Calculated properties

1. monoclinic Fe<sub>2</sub>Co<sub>5</sub> (100) surface (space group C2/m), 12.2 Å thick: DFT-PBE total magnetic moment per atom 1.91 Bohr magnetons per atom
2. monoclinic PdAsP (space group Cc): DFT (LDA) transverse wave speed c<sub>T</sub> in a polycrystalline solid 2.861 km s⁻¹, elastic Debye temperature θ<sub>D</sub> 366.4 K
3. D022 VPd<sub>3</sub>: WC total magnetic moment per atom 0.16 Bohr magnetons per atom
4. monoclinic WSSe (space group Pm), neutral point defect V<sub>Se</sub> (site 2 of 4), 24-atom simulation cell, with respect to the elemental phases: PBE+D3(BJ) ΔE<sub>f</sub> 3.14 eV
5. Ge<sub>2</sub>TeSe, atomically thin sheet: HSE03 E<sub>vac</sub> − E<sub>VBM</sub> 4.52 eV
6. tetragonal CdZnTe<sub>2</sub> (space group P-4m2), point defect Ga<sub>Cd</sub>, substituted fraction x = 1/8: DFT-PBEsol (remark: doubtful) net magnetic moment of the simulation cell (spin only) 0.383 μB, maximum local spin moment 0.084 μB
7. L12 Ag<sub>3</sub>In (111) surface, 9.6 Å thick: DFT-PBEsol work function Φ 4.52 eV
8. rutile MgF2 (space group P42/mnm), Au substituting for Mg, under +1.5% of biaxial strain in the (001) plane, 1 in 8: AM05 substitutional energy 9.33 eV
9. orthorhombic AgTlSe (space group Pnma), point defect Cl<sub>Se</sub>, substituted fraction x = 1/8: DFT-PBE substitutional energy -0.11 eV
10. 2H-tungsten telluride, atomically thin sheet, 1 ML: rev-vdW-DF2 electron affinity χ 3.79 eV
11. trigonal MgZn<sub>3</sub>O<sub>4</sub> (space group P3m1): hybrid DFT (HSE06) calculated maximum bandgap in the neighbourhood of the Fermi energy 2.822 eV, calculated electronic gap between occupied and empty levels 2.822 eV [lab value: MgZn3O4 (alloy, P63mc): band gap 3.83 eV (film, optical absorption)]
12. monoclinic SnGeSb<sub>4</sub>Se<sub>8</sub> (space group Cm): DFT (LDA) (remark: doubtful: it includes the strain energy of another functional's geometry) E<sub>form</sub> -0.26 eV atom⁻¹
13. orthorhombic HfSc<sub>5</sub>FeSb<sub>2</sub> (space group Amm2): MACE-MPA-0 (machine-learned potential) bulk modulus B<sub>0</sub> 77 GPa
14. tetragonal La<sub>3</sub>Si<sub>2</sub> (space group P4/mbm), point defect In<sub>Si</sub>, substituted fraction x = 1/12: DFT (r2SCAN) substitutional energy 0.59 eV
15. trigonal In<sub>3</sub>As<sub>2</sub>Sb (space group P3m1), neutral point defect In<sub>Sb</sub>, supercell size: 24 atoms: DFT (r2SCAN) average outward movement of the atoms coordinating the defect site 0.003 angstrom, maximum change in position of a host atom 0.084 angstrom
16. hcp Re (space group P63/mmc), (11-20) surface, 5.5 Å film: DFT (LDA) calculated bandgap energy 0.00 eV [lab value: bulk Re (P63/mmc): band gap 0 eV (a metal, no gap)]
17. AuGe2 (space group Fm-3m), (311) surface, 9.3 Å film: DFT (LDA) surface energy γ 0.84 J m-2
18. bcc iron (111) surface, 8.9 Å thick: DFT-PBEsol work function Φ 4.07 eV [lab value: work function 4.81 eV ((111) face)]
19. trigonal Ga<sub>2</sub>AlAs<sub>3</sub> (11-20) surface (space group P3m1), 6.1 Å thick: DFT-PBE E<sub>vac</sub> − E<sub>VBM</sub> 5.14 eV
20. FeCoNi (space group P3m1): rev-vdW-DF2 total magnetic moment per atom 1.53 Bohr magnetons per atom [lab value: Fe0.333Co0.333Ni0.333 (alloy, Fm-3m): saturation moment per atom 1.702 μB (5 K, SQUID magnetometry)]
21. ZrO2 (space group Pca21), (100) surface, 8.0 Å film: MACE-MPA-0 (machine-learned potential) (remark: doubtful: the cells may differ in a second way, such as a distortion that only some of them made, so their differences needn't come from the stated change) surface energy γ 1.01 J m-2 [lab value: ZrO2 (monoclinic, P21/c): mean surface energy 3.4 J/m² (surface enthalpy, anhydrous surface, averaged over facets, calorimetry on nanoparticles)]
22. rhombohedral magnesium orthotellurate (space group R-3): HSE06@PBE calculated bandgap energy 4.89 eV
23. tungsten disulphide, neutral point defect V<sub>W</sub> in a sheet, supercell size: 36 atoms: DFT-PBE vertical height h between the lowest and highest atoms 3.155 angstrom, average outward movement of the atoms coordinating the defect site 0.064 angstrom, maximum change in position of a host atom 0.079 angstrom
24. orthorhombic Hf<sub>2</sub>Ti<sub>2</sub>VN<sub>5</sub> (space group Imm2): vdW-DF-cx total magnetic moment per atom 0.04 Bohr magnetons per atom